Calculated properties

[SevenNet-0 (machine-learned potential)] AgCuAl (F-43m): volume per atom = 17.5 Å^3/atom
[GGA-PBEsol] TiTaRu2 (P4/mmm): volume per atom = 14.8 Å^3/atom
[r²SCAN] HfSi2 (Fddd): volume per atom = 16.0 Å^3/atom; vs experiment: HfSi2 (Cmcm): volume = 16.23 Å³/atom (diffraction)
[GGA-PBEsol] hexagonal VB2: volume per atom = 7.7 Å^3/atom; vs experiment: volume = 7.82 Å³/atom (diffraction)
[r²SCAN] CaLi (Pm-3m): volume per atom = 32.1 Å^3/atom
[PET-OMAD-S (machine-learned potential)] AgBiS2 (R-3m): volume per atom = 21.2 Å^3/atom; vs experiment: AgBiS2 (P-3m1): volume = 22.79 Å³/atom (diffraction)
[r²SCAN] C15 LaPt2 (Fd-3m): volume per atom = 19.9 Å^3/atom; vs experiment: volume = 19.43 Å³/atom (diffraction)
[GGA-PBEsol] NaPF6 (Fm-3m), +4.5% biaxial strain in the (001) plane: volume per atom = 16.3 Å^3/atom; vs experiment: unstrained NaPF6 (Fm-3m): volume = 13.79 Å³/atom (diffraction)
[GGA-PBEsol] ordered BeSe0.125S0.875 (F-43m): volume per atom = 14.5 Å^3/atom
[GGA-PBEsol] LaNi2B2C (I4/mmm): volume per atom = 11.4 Å^3/atom
[rigid-ion Morse (force field)] spinel Mg2SiO4, pressurized to 7.5 GPa: volume per atom = 9.3 Å^3/atom; vs experiment: Mg2SiO4 (Fd-3m) at ambient pressure: volume = 9.36 Å³/atom (diffraction)
[GGA-PBEsol] 3C-SiC, pressurized to 5 GPa: volume per atom = 10.1 Å^3/atom; vs experiment: SiC (F-43m) at ambient pressure: volume = 10.35 Å³/atom (diffraction)
[PW91] rutile-type OsO2: volume per atom = 11.0 Å^3/atom; vs experiment: volume = 10.75 Å³/atom (diffraction)
[rSCAN] GaAlNP (Pmm2): volume per atom = 15.1 Å^3/atom
[GGA-PBEsol] Si4GeC3 (P-43m): volume per atom = 12.6 Å^3/atom
[GGA-PBEsol] AgIn3 (P-3m1): volume per atom = 23.0 Å^3/atom
[GGA-PBEsol] zincblende ZnSe: volume per atom = 22.3 Å^3/atom; vs experiment: volume = 22.76 Å³/atom (diffraction)
[PBEsol+D3(BJ)] ordered Mg0.5Zn0.5O (P4/mmm): volume per atom = 9.3 Å^3/atom
[GGA-PBEsol] zincblende ZnO, biaxially strained by +0.75% in the (001) plane: volume per atom = 11.8 Å^3/atom; vs experiment: unstrained ZnO (P63mc): volume = 11.90 Å³/atom (293 K, diffraction)
[LDA] HfPd2Ga (Fm-3m): volume per atom = 15.5 Å^3/atom
[r²SCAN] hexagonal close-packed Zn, +3.6% strain applied along the [11-20] axis (remark: doubtful: the k-mesh, or the interpolation on it, may be too coarse): volume per atom = 14.4 Å^3/atom; vs experiment: unstrained Zn (P63/mmc): volume = 15.21 Å³/atom (diffraction)
[GGA-PBEsol] WTaN2 (P3m1): volume per atom = 12.2 Å^3/atom
[LDA] NbFeSb (F-43m), at 12 GPa: volume per atom = 15.8 Å^3/atom
[GGA-PBEsol] cassiterite (SnO2): volume per atom = 12.2 Å^3/atom; vs experiment: volume = 11.97 Å³/atom (diffraction)
[PET-OMAD-S (machine-learned potential)] ScAgSn (F-43m): volume per atom = 22.1 Å^3/atom; vs experiment: ScAgSn (P-62m): volume = 20.94 Å³/atom (293 K, diffraction)
[PET-OMAD-S (machine-learned potential)] ordered Zn0.25Cd0.75Se (Cm): volume per atom = 26.6 Å^3/atom
[GGA-PBEsol] LuCuS2 (P3m1): volume per atom = 18.8 Å^3/atom; vs experiment: LuCuS2 (Pnma): volume = 20.06 Å³/atom (diffraction)
[GGA-PBE] anatase TiO2 (I41/amd), pressurized to 5 GPa: volume per atom = 11.4 Å^3/atom; vs experiment: TiO2 (I41/amd) at ambient pressure: volume = 11.36 Å³/atom (diffraction)
[GGA-PBEsol] GaAl2BN4 (I-42m), biaxially strained by -0.8% in the (100) plane: volume per atom = 9.3 Å^3/atom
[WC] W3Ag (Pm-3m): volume per atom = 15.8 Å^3/atom
[r²SCAN] fcc Cu, biaxially strained by -0.75% in the (001) plane: volume per atom = 11.4 Å^3/atom; vs experiment: unstrained Cu (Fm-3m): volume = 11.79 Å³/atom (293 K, diffraction)
[r²SCAN] lime (CaO), pressurized to 16 GPa: volume per atom = 12.5 Å^3/atom; vs experiment: CaO (Fm-3m) at ambient pressure: volume = 13.95 Å³/atom (298 K, diffraction)